Calculated properties

compound; space group; case; theory; remark; result; experiment
YSc2Al2N5; No. 160; -; r²SCAN; -; "lattice parameter a 3.126 angstrom; lattice constant c 38.26 angstrom"; -
Ge3Si; No. 160; In-for-Ge substitution (In_Ge) (next to 4 Ge), site fraction 1/21; GGA-PBEsol; -; "lattice parameter a 3.982 angstrom; lattice constant c 19.66 angstrom; ⟨d⟩ from the doped site to its 4 NNs 2.568 angstrom; ΔV_atom/V_atom 1.483 %"; -
NbZrTi2Si4; No. 6; Ge-for-Si substitution (Ge_Si) (site 1 of 4), 6.25% Ge doping; GGA-PBEsol; -; "lattice parameter a 5.078 angstrom; b lattice parameter 3.676 angstrom; lattice constant c 6.616 angstrom; ⟨d⟩ from the doped site to its 9 NNs 2.633 angstrom; ΔV_atom/V_atom 0.472 %"; -
HfTa2C3; No. 164; W-for-Hf substitution (W_Hf), site fraction 1/4; GGA-PBE; -; "lattice parameter a 3.191 angstrom; lattice constant c 7.800 angstrom; ⟨d⟩ from the doped site to its 6 NNs 2.248 angstrom; ΔV_atom/V_atom -1.620 %"; -
SrHg; Pm-3m; -; GGA-PBE; -; "lattice parameter a 4.005 angstrom; crystallographic density Dx 7.451 g/cm³; mean NN distance 3.468 angstrom; shortest interatomic distance d_min 3.468 angstrom"; a = 3.93 Å (CsCl type)
Sn3GeSe8; No. 164; Bi-for-Sn substitution (Bi_Sn) (site 1 of 2), site fraction 1/9; PBE+D3(BJ); -; "lattice parameter a 3.813 angstrom; lattice constant c 23.34 angstrom; ⟨d⟩ from the doped site to its 6 NNs 2.856 angstrom; ΔV_atom/V_atom -0.257 %"; -
GaAl3Sb4; No. 160; In-for-Ga substitution (In_Ga), site fraction 1/4; GGA-PBE; -; "lattice parameter a 4.424 angstrom; lattice constant c 43.26 angstrom; ⟨d⟩ from the doped site to its 4 NNs 2.815 angstrom; ΔV_atom/V_atom 1.198 %"; -
Sb2S3; -; sheet; GGA-PBEsol; -; "lattice parameter a 3.776 angstrom; b lattice parameter 13.94 angstrom; mean NN distance 2.496 angstrom; vertical distance between the top and bottom atoms 6.551 angstrom; average distance between each S atom and its closest neighbour 2.501 angstrom"; -
Zn3S2Se; No. 8; -; GGA-PBE; -; "lattice parameter a 14.52 angstrom; b lattice parameter 3.915 angstrom; lattice constant c 9.344 angstrom"; -
Al2AsSb; No. 115; Ge-for-As substitution (Ge_As), site fraction 1/8; GGA-PBEsol; -; "lattice parameter a 4.180 angstrom; lattice constant c 5.937 angstrom; ⟨d⟩ from the doped site to its 4 NNs 2.472 angstrom; ΔV_atom/V_atom 0.155 %"; -
GeSiCSn; P3m1; -; GGA-PBEsol; -; "lattice parameter a 3.704 angstrom; lattice constant c 6.171 angstrom"; -
K5Cl3Br2; No. 12; S-for-Cl substitution (S_Cl) (site 2 of 2), 16.7% S doping; GGA-PBE; -; "lattice parameter a 15.10 angstrom; b lattice parameter 4.647 angstrom; lattice constant c 11.39 angstrom; ⟨d⟩ from the doped site to its 6 NNs 3.278 angstrom; ΔV_atom/V_atom 0.809 %"; -
Ta2PdS6; C2/m; -; PBE+D3(BJ); -; "lattice parameter a 11.58 angstrom; b lattice parameter 3.247 angstrom; lattice constant c 9.843 angstrom"; a = 11.787, b = 3.272, c = 9.971 Å (diffraction, on the paper's own axes)
RhIrO4; No. 65; -; GGA-PBEsol; -; "lattice parameter a 6.308 angstrom; b lattice parameter 6.354 angstrom; lattice constant c 3.124 angstrom; crystallographic density Dx 9.524 g/cm³; mean NN distance 1.948 angstrom; shortest interatomic distance d_min 1.934 angstrom"; -
NaFeAs; No. 129; -; GGA-PBE; doubtful; "lattice parameter a 3.926 angstrom; lattice constant c 6.894 angstrom; crystallographic density Dx 4.806 g/cm³; mean NN distance 2.558 angstrom; shortest interatomic distance d_min 2.342 angstrom"; a = 3.955, c = 7.052 Å (298 K, powder X-ray diffraction)
NaNO2; No. 44; -; r²SCAN; -; "lattice parameter a 3.463 angstrom; b lattice parameter 5.381 angstrom; lattice constant c 5.494 angstrom"; a = 3.518, b = 5.382, c = 5.535 Å (120 K, on the paper's own axes)
TaWCo6; No. 187; Ni-for-Co substitution (Ni_Co) (site 2 of 2), 5.56% Ni doping; GGA-PBE; -; "lattice parameter a 5.133 angstrom; lattice constant c 4.132 angstrom; ⟨d⟩ from the doped site to its 12 NNs 2.556 angstrom; ΔV_atom/V_atom 0.272 %"; -
TiMoAl10; No. 148; Ge-for-Al substitution (Ge_Al) (next to 9 Al and 3 Ti), site fraction 1/40; GGA-PBE; -; "lattice parameter a 4.995 angstrom; lattice constant c 26.48 angstrom; ⟨d⟩ from the doped site to its 12 NNs 2.839 angstrom; ΔV_atom/V_atom 0.023 %"; -
antiperovskite Ca3SnO; No. 221; -; GGA-PBE; -; "lattice parameter a 4.842 angstrom; crystallographic density Dx 3.729 g/cm³; mean NN distance 2.621 angstrom; mean interatomic distance between tin and its 12 nearest neighbouring atoms 3.424 angstrom"; a = 4.834 Å (diffraction)
Th2Cu; No. 140; -; r²SCAN; -; "lattice parameter a 7.316 angstrom; lattice constant c 5.710 angstrom; crystallographic density Dx 11.47 g/cm³; mean NN distance 3.015 angstrom; shortest interatomic distance d_min 2.855 angstrom"; a = 7.28, c = 5.75 Å (C16)
ZrAl3; No. 12; Ga-for-Al substitution (Ga_Al) (site 3 of 3), site fraction 1/24; r²SCAN; -; "lattice parameter a 5.645 angstrom; b lattice parameter 5.647 angstrom; lattice constant c 9.081 angstrom; ⟨d⟩ from the doped site to its 12 NNs 2.905 angstrom; ΔV_atom/V_atom -0.011 %"; -
InGa3P4; No. 160; Te-for-P substitution (Te_P) (site 1 of 4), site fraction 1/16; GGA-PBEsol; -; "lattice parameter a 3.954 angstrom; lattice constant c 38.95 angstrom; ⟨d⟩ from the doped site to its 4 NNs 2.736 angstrom; ΔV_atom/V_atom 2.836 %"; -
Ca4Sb2Se; P-6m2; -; GGA-PBEsol; -; "lattice parameter a 4.951 angstrom; lattice constant c 11.20 angstrom; crystallographic density Dx 3.372 g/cm³; mean NN distance 2.958 angstrom; shortest interatomic distance d_min 2.808 angstrom"; -
Al4GeO8; No. 12; Zn-for-Al substitution (Zn_Al) (4-fold site), 25% Zn doping; GGA-PBE; -; "lattice parameter a 12.21 angstrom; b lattice parameter 2.942 angstrom; lattice constant c 9.430 angstrom; ⟨d⟩ from the doped site to its 4 NNs 1.927 angstrom; ΔV_atom/V_atom 3.720 %"; -